Simulation summary

HfRhNiZn (I-4m2), (100) surface, 6.0 Å film by HSE06 hybrid DFT -> density of states within about 0.2 eV of the Fermi energy 0.474 states/eV per atom
indium vanadium selenide (InVSe2) (P-6m2), (11-20) facet, 9.8 Å film by r2SCAN meta-GGA -> density of states within about 0.2 eV of the Fermi energy 0.436 states/eV per atom
strontium palladium copper arsenide (Sr2PdCuAs4) (Amm2) by vdW-DF3-opt1 (remark: doubtful) -> density of states within about 0.2 eV of the Fermi energy 0.385 states/eV per atom
IrRh2In4 (R-3m), (10-11) surface, 3.8 Å film by SCAN+rVV10 -> work function 3.95 eV
calcium mercury bromide (Ca2HgBr6) (C2/m), neutral bromine vacancy (next to 2 Ca and 1 Hg), 27-atom cell by HSE06+D3(BJ) (remark: doubtful) -> calculated maximum bandgap in the neighbourhood of the Fermi energy 1.058 eV, calculated gap between the highest occupied and lowest unoccupied levels 0.587 eV, total spin moment per cell 1 Bohr magnetons, maximum spin magnetic moment on a single atom 0.381 Bohr magnetons
SrTeO4 (P2/c) by DFT (PBEsol) -> volume per atom 14.5 Å³ per atom [measured: SrTeO4 (Pbcn): volume 15.40 Å³/atom (295 K, diffraction)]
barium gold zinc phosphide (Ba3Au2Zn2P4) (P-3m1) by HSE12 -> density of states within about 0.4 eV of the Fermi energy 0.078 states/eV per atom
Sr3Bi2 intermetallic (P-3m1), (11-20) facet, 8.4 Å film by HSEsol -> calculated band gap 0.53 eV
Al3As6BGa2 (Cm), zinc-on-aluminum substitution (site 3 of 3), 1 in 18 by optPBE-vdW (remark: doubtful: it includes the strain energy of another functional's geometry) -> substitution energy 1.01 eV
chromium nitride (CrN2) (P-6m2), (11-20) facet, 6.7 Å film by r2SCAN+rVV10 (remark: doubtful) -> magnetic moment 0.27 μB per atom
monoclinic MgO4W, nickel-on-magnesium substitution, 1 in 8 by DFT (PBEsol) -> calculated maximum bandgap in the neighbourhood of the Fermi energy 1.406 eV, calculated gap between the highest occupied and lowest unoccupied levels 1.406 eV [measured: undoped MgO4W (wolframite, monoclinic, P2/c): band gap 4.06 eV]
Au5Al2 intermetallic (P-1) by vdW-DF -> density of states within about 0.4 eV of the Fermi energy 0.276 states/eV per atom
potassium manganese fluoride (K2MnF5) (P4/mmm) by DFT (PBEsol) (remark: not the ground state) -> magnetic moment 0.50 μB per atom
MnFe2Ni3 (Amm2), (010) surface, 3.4 Å film by DFT (PBEsol) -> magnetic moment 2.03 μB per atom
OS2Y2 (P2_1/c) by GAM -> calculated band gap 2.77 eV
TaMoWAl intermetallic (I4/mmm) by MACE-MPA-0 (machine-learned potential) -> aggregate shear-wave velocity V_S 2.321 km s⁻¹, Debye temperature (elastic) 306.4 K